Calculated properties

Q: What does PBEsol give for stranskiite (CuZn2As2O8) (+1.5% equibiaxial strain in (010))?
A: The volume is 12.3 Å^3/atom.
As measured, unstrained CuZn2As2O8 (P-1) has a volume of 12.06 Å³/atom (diffraction).

Task: estimate the PBE result for nickel.
Answer: volume 10.9 Å^3/atom
When it is measured, the volume is 10.94 Å³/atom (diffraction).

Q: What does PET-OMat-S (machine-learned potential) give for BaCaMn2O6 in P4/mmm (+1.5% equibiaxial strain in (001)) (remark: not the ground state)?
A: The volume is 12.2 Å^3/atom.

Q: What does PBEsol give for Fe6Co5Ni in Cmmm (-0.5% biaxial strain in the (001) plane)?
A: The volume is 11.0 Å^3/atom.